MgTiF6 in R-3 by HSEsol -> calculated band gap 6.97 eV
CdHgSeTe in P-6m2 by v2-sregTM (remark: doubtful: the gap is so narrow that the bands may be inverted) -> mean electron mass 0.16 m_e
KTaO3 (potassium tantalate) in R-3, rhombohedral by LDA -> volume 14.4 Å³/atom; vs experiment: KTaO3 (Pm-3m): volume = 12.69 Å³/atom (298 K, diffraction)
Pb3Ge3S2Se2Te2 in Cm by r2SCAN -> energy of formation -0.34 eV/atom
CuGeAsTe in R3m by HSE06 -> density of states within about 0.2 eV of the Fermi level 0.175 states/eV per atom, mean Fermi velocity 4.589 10⁵ m/s
Ca4AsP11 in P1, triclinic by PBEsol -> mean electron mass 0.44 m_e
MnGa2S4 in P-3m1 by rVV10+SOC (remark: not the ground state) -> net moment 0.70 μB/atom
2H-tungsten diselenide in P63/mmc, hexagonal, uniaxial [11-20] strain of +0.5% by HSEsol -> calculated smallest direct gap 1.893 eV; vs experiment: unstrained WSe2 (2H, P63/mmc): smallest direct gap = 1.78 eV (single crystal, 117 K, A exciton series limit, n = 2 to 5, thickness above 200 nm, exciton absorption series)
rock-salt InN in Fm-3m by HSE06 -> volume 12.5 Å³/atom; vs experiment: InN (P63mc): volume = 15.39 Å³/atom (diffraction)
LaK2RbCl6 in R3, rhombohedral, under uniaxial strain of +4.5% in the [0001] direction, other dimensions fixed by PBEsol -> static permittivity 5.9
Pt3La in Pm-3m, cubic, at the lattice parameters of LaSn3 by HSE06 -> density of states within about 0.2 eV of the Fermi level 0.350 states/eV per atom
half-Heusler PtTiGe, +3% (110) biaxial strain by TPSS -> energy relative to the unstrained cell 22.65 meV/atom, mean in-plane stress, positive in tension 6.703 GPa